First-principles data

Crystal & Space group & Case & Method & Remark & Result & observed \\
\hline
NaCaAt3 & #194 & 3 GPa & HSE06 & - & theoretical band gap 2.30 eV & - \\
Mg2V2O7 & #2 & under biaxial strain of -2% in the (010) plane & r2SCAN & - & ε(0) 11.3 & unstrained Mg2V2O7 (P-1): static permittivity = 10.5 (polycrystal, microwave dielectric measurement) \\
Mg2Hg3OTe4 & #160 & - & r2SCAN & - & theoretical density 6.308 g cm⁻³; mean distance to the closest neighbouring atom 2.640 Å; a-axis length 4.466 Å; cell parameter along the c axis 53.80 Å; ⟨d⟩ from the O site to its 4 NNs 2.503 Å & - \\
PtAu & #123 & 1/1 superlattice & EAM (force field) & doubtful: it relaxed to a cell whose proportions differ from the given one's by over 8% & V/N 16.0 Å³ per atom & - \\
K3Ta2PO9 & #164 & - & optB88-vdW & - & theoretical direct band gap 2.617 eV & - \\
LiCuGa2SeS3 & #1 & - & r2SCAN & - & harmonic mean of the directional hole effective masses 0.662 m_0; max. Γ phonon freq. (computed cell) 402.3 1/cm; LiCuGa2Se4–LiCuGa2S4 mixing energy (I-4 endmembers as reference) 4.092 meV/atom & - \\
LaAu2Si2 & I4/mmm & - & MACE-MPA-0 (machine-learned potential) & - & V/N 20.0 Å³ per atom & volume = 19.15 Å³/atom (diffraction) \\
Zr3TiPd2 & #38 & - & HSE06 & - & DOS within ~0.4 eV of EF 0.553 states/eV per atom; Hill shear modulus 51.45 GPa; VRH Young's modulus 136.8 GPa; max. Γ phonon freq. (computed cell) 252.1 1/cm; Zr2Pd–Ti2Pd mixing energy (I4/mmm endmembers as reference) 30.61 meV/atom; Poisson's ratio (Voigt–Reuss–Hill average) 0.329 & - \\
RuRhGaGe & #216 & - & MS2 & - & DOS within ~0.2 eV of EF 0.205 states/eV per atom; avg. Fermi velocity vF 3.968 10⁵ m/s & - \\
MgCd4ZnS6 & P3m1 & - & PBEsol & - & V/N 23.4 Å³ per atom & - \\
RhNiHg2 & #123 & at the lattice parameters of RhNiZn2 & r2SCAN & - & magnetic moment 0.00 μ_B/atom & - \\
YZnPO & #166 & +6.75% [1-100]/[11-20] shear strain & r2SCAN+rVV10 & - & theoretical direct band gap 1.381 eV & - \\
Mo3Cu & P2/m & on the lattice of Mo3Ag & HSE06 & without LO-TO splitting & highest Γ-point phonon frequency 210 1/cm & - \\
KAsF6 & #148 & ε_[0001] = -1.5%, uniaxial & DD-PBE0 & - & theoretical direct band gap 12.41 eV & - \\
HfTiVN3 & #156 & under biaxial strain of +0.8% in the (0001) plane & HSE06 & - & theoretical band gap 0.00 eV & - \\
TiAuAl & #216 & at the lattice parameters of HfAuAl & DD-r2SCANH & - & theoretical band gap 0.88 eV & - \\
GaAl3N2As2 & #156 & - & PET-OMAD-S (machine-learned potential) & - & formation enthalpy -0.40 eV per atom & - \\
Au2CrInO4 & #12 & - & PET-OMat-S (machine-learned potential) & not the ground state & Hill shear modulus 38.80 GPa; VRH Young's modulus 106.0 GPa; max. Γ phonon freq. (computed cell) 636.8 1/cm; Poisson's ratio (Voigt–Reuss–Hill average) 0.365; longitudinal sound speed in the polycrystalline material 4.436 km s⁻¹; shear sound speed (polycrystalline) 2.043 km s⁻¹ & - \\
Hf8Fe3Ni & #89 & - & mBEEF & - & DOS within ~0.4 eV of EF 0.853 states/eV per atom & - \\
Sc2MgS4 & #160 & - & r2SCAN & - & V/N 22.7 Å³ per atom & Sc2MgS4 (Fd-3m): volume = 21.43 Å³/atom (diffraction) \\
GaTe & #42 & at the lattice parameters of AlTe & HSE12 & - & theoretical band gap 1.39 eV & unstrained GaTe (layered, C2/m): band gap = 1.8 eV (0 K) \\
MgGa2Se4 & #166 & at the lattice parameters of MgAl2Se4 & r2SCAN+D3(BJ) & - & lowest zone-center optical phonon frequency (negative if imaginary) 35.80 1/cm & - \\
delafossite AgInO2 & #166 & ε_[1-100] = -1.2%, uniaxial & HSEsol & without LO-TO splitting & highest Γ-point phonon frequency 640 1/cm & unstrained AgInO2 (3-layer polytype, R-3m): highest zone-centre phonon = 614 cm⁻¹ (powder, Raman) \\
In3GaS4Te2 & #8 & - & HSE06 & - & theoretical band gap 0.45 eV & - \\